LDA gives TlCdFBr2 in P21/m a mean atomic volume of 25.5 Å3/atom.

GGA-PBEsol gives BaMgAl in I4/mmm (+2% uniaxial deformation along [110]) a mean atomic volume of 31.1 Å3/atom.

r²SCAN gives Cd5HgZn2S8 in P3m1 a mean atomic volume of 24.0 Å3/atom.

LDA predicts that Ga2NP in R3m has a mean atomic volume of 15.0 Å3/atom.

GGA-PBEsol gives Ca2AgO6I in R3 (+4.5% uniaxial strain along [1-100]) a mean atomic volume of 14.4 Å3/atom.

r²SCAN predicts that SrGaTaS5 in C2/c has a mean atomic volume of 23.4 Å3/atom.

Measurements on PtAl2 (Fm-3m) find a volume of 17.20 Å³/atom (diffraction). GGA-PBEsol gives fluorite-type PtAl2 in Fm-3m a mean atomic volume of 17.1 Å3/atom.

r²SCAN gives CdTl4Sb4S in R3m a mean atomic volume of 35.2 Å3/atom.

SCAN predicts that CsSrP in P4/nmm has a mean atomic volume of 38.9 Å3/atom.

r²SCAN predicts that SrBaZnN2 in I4mm has a mean atomic volume of 20.9 Å3/atom.

r2SCAN+SOC gives Y3PdAg2 in P4/mmm a mean atomic volume of 23.0 Å3/atom.

r²SCAN gives TiMoRu2 in Cmcm a mean atomic volume of 14.5 Å3/atom.

SevenNet-0 (machine-learned potential) predicts that Ca2MgTe3 in P-3m1 has a mean atomic volume of 30.7 Å3/atom.

HSEsol predicts that ZrTa2C2 in Immm has a mean atomic volume of 13.6 Å3/atom.

optB88-vdW gives AgSn2 in P63/mmc a mean atomic volume of 25.1 Å3/atom.

r²SCAN gives Sc3InBi2O4 in Amm2 a mean atomic volume of 17.8 Å3/atom.